DFT results

Q: What does DFT (r2SCAN) give for the (110) surface plane of Ag2HgGeSe2Te2 [Fmm2, no. 42] (t_film = 15.3 Å)?
A: The nearest-neighbor distance averaged over all atoms is 2.539 Å, the film thickness measured between the outermost atomic centers is 16.06 Å and the shortest interatomic distance is 2.346 Å.

Task: estimate the DFT-PBEsol result for TiRuIrAl [F-43m, no. 216].
Answer: atomic volume 13.7 Å3/atom

Q: What does DFT-PBEsol give for a neutral Ga_Co center in Co2Ga3 [P-3m1, no. 164] (30-site supercell)?
A: The mean density of states in a window of roughly ±0.4 eV centred on E_F is 0.674 states/eV per atom.

Task: estimate the OFR2 result for CaMgAl [C2/m, no. 12].
Answer: mean density of states in a window of roughly ±0.4 eV centred on E_F 0.566 states/eV per atom

Task: estimate the SG4 result for the (110) surface of Ca5AuZn4 [P4/mmm] (10.2 Å film).
Answer: mean density of states in a window of roughly ±0.2 eV centred on E_F 0.847 states/eV per atom

Experiment gives ScAlO3 (Pnma) a = 5.231, b = 7.2, c = 4.936 Å (293 K, diffraction, on the paper's own axes).
Q: What does DFT (r2SCAN) give for ScAlO3 perovskite [Pnma, no. 62]?
A: The length of lattice vector a is 5.223 Å, the cell length b is 7.212 Å and the unit-cell parameter c is 4.928 Å.

Q: What does SOGGA give for a P_N center in Zr3GaN2 [P6_3/mmc, no. 194] (1 out of 12)?
A: The mean density of states in a window of roughly ±0.4 eV centred on E_F is 0.426 states/eV per atom.

Q: What does hybrid DFT (HSE06) give for Si substituting for Sn in Cu2ZnSnSe4 [I-42m] (1 in 4) (remark: doubtful: it includes the strain energy of another functional's geometry)?
A: The energy of substitution is -0.07 eV.

Task: estimate the hybrid DFT (HSE06) result for the (11-20) surface plane of KLuO2 [R-3m, no. 166] (t_film = 5.0 Å).
Answer: EA 1.42 eV

Task: estimate the WC result for a neutral V_As center in a sheet of As2Te3 (35-site supercell).
Answer: electron work function 4.98 eV

Task: estimate the hybrid DFT (HSE06) result for the (100) surface plane of Sc3Sb2Te [C2/m, no. 12] (t_film = 14.5 Å).
Answer: mean density of states in a window of roughly ±0.2 eV centred on E_F 0.346 states/eV per atom

Q: What does DFT (r2SCAN) give for B3NPAs [Cm, no. 8]?
A: The atomic volume is 10.9 Å3/atom.

Task: estimate the MACE-MPA-0 (machine-learned potential) result for CaCuAu3Al8 [C2/m].
Answer: VRH shear modulus G 36.84 GPa, E_Hill 98.40 GPa, maximum phonon frequency at Γ (simulation cell) 359.2 1/cm, Hill-averaged Poisson ratio 0.336, polycrystalline longitudinal sound velocity 4.698 km/s and v_t (polycrystal) 2.337 km/s

Task: estimate the SevenNet-l3i5 (machine-learned potential) result for ordered Sr0.25Ca0.75Cu [P3m1, no. 156].
Answer: atomic volume 28.4 Å3/atom

Q: What does BEEF-vdW give for the (11-20) surface plane of SrZn2F6 [P-31m, no. 162] (t_film = 10.6 Å)?
A: The EA is 3.69 eV.

Q: What does PET-MAD-S 1.6 (machine-learned potential) give for a neutral Ge-on-Cu antisite (4-fold site) in La2Cu3PtGe4 [P-4m2] (30-atom cell, from the pure elements)?
A: The E_f is 0.45 eV.